r2SCAN run on Fe3Ho2Si5 [P4/mnc, tetragonal] finished: mean net atomic charge of Ho from Bader analysis = 1.52 e, mean net atomic charge of Fe from Bader analysis = -0.41 e, mean net atomic charge of Si from Bader analysis = -0.36 e
r2SCAN+U run on cubic Mn7NaO12 finished: average atomic basin volume of sodium from Bader analysis = 7.8 Å^3, average atomic basin volume of manganese from Bader analysis = 7.7 Å^3, average atomic basin volume of oxygen from Bader analysis = 11.2 Å^3
r2SCAN run on BaSrIrO4 [I4mm] finished: σ_abs/V for a small spherical nanoparticle in water at λ = 400–700 nm = 5.6 μm²/μm³, σ_abs/V for a small spherical nanoparticle in water at λ = 700–1350 nm = 14 μm²/μm³
r2SCAN run on Ti4SiPN2 [P-6m2] finished: number of 3d electrons per titanium atom in filled states = 2.8, titanium 3d band centre (filled states only, Fermi level at zero) = -3.03 eV, number of 3p electrons per silicon atom in filled states = 2.9, silicon 3p band centre (filled states only, Fermi level at zero) = -3.56 eV, number of 3p electrons per phosphorus atom in filled states = 3.7, phosphorus 3p band centre (filled states only, Fermi level at zero) = -3.94 eV
r2SCAN run on Sn3AlSr3 [C2/m, monoclinic] finished: maximum ρλ over the transport axes = 128 ×10⁻¹⁶ Ω m²
r2SCAN run on Ru5TaSc2Si2 [P4/mbm, tetragonal] finished: number of 3d electrons per scandium atom in filled states = 1.7, scandium 3d band centre (filled states only, Fermi level at zero) = -1.95 eV, number of 5d electrons per tantalum atom in filled states = 3.7, tantalum 5d band centre (filled states only, Fermi level at zero) = -2.76 eV, number of 4d electrons per ruthenium atom in filled states = 7.5, ruthenium 4d band centre (filled states only, Fermi level at zero) = -2.44 eV
r2SCAN run on Ga2ZnCu4Ca [R-3m, rhombohedral] finished: number of 3d electrons per copper atom in filled states = 9.8, copper 3d band centre (filled states only, Fermi level at zero) = -3.37 eV, number of 3d electrons per zinc atom in filled states = 10, zinc 3d band centre (filled states only, Fermi level at zero) = -7.86 eV, number of 4s electrons per gallium atom in filled states = 1.5, gallium 4s band centre (filled states only, Fermi level at zero) = -6.69 eV
r2SCAN shifted to the HSE06 gap run on NpCa2SrN4 [Imma, orthorhombic] finished: n (E ∥ a, λ = 589 nm) = 2.60, refractive index n along [010] at λ = 589 nm = 2.80, refractive index nc at 589 nm = 2.74
r2SCAN shifted to the HSE06 gap run on K2Li2SrF7 [C2/m] finished: threshold energy for direct absorption of 10 per micrometer = 0.63 eV, ideal PCE at 0.5 μm absorber thickness (direct transitions only) = 17.8 %
r2SCAN run on HfPd4Au3 [P4/mmm] finished: maximum ρλ over the transport axes = 36.0 ×10⁻¹⁶ Ω m²
r2SCAN run on ZrScY2O [P4/mmm, tetragonal] finished: number of 2p electrons per oxygen atom in filled states = 4.9, oxygen 2p band centre (filled states only, Fermi level at zero) = -5.81 eV
r2SCAN run on Bi2O3 [R-3c, rhombohedral] finished: volume = 16.2 Å³ per atom [measured: Bi2O3 (P-421c): volume = 16.88 Å³/atom (diffraction)]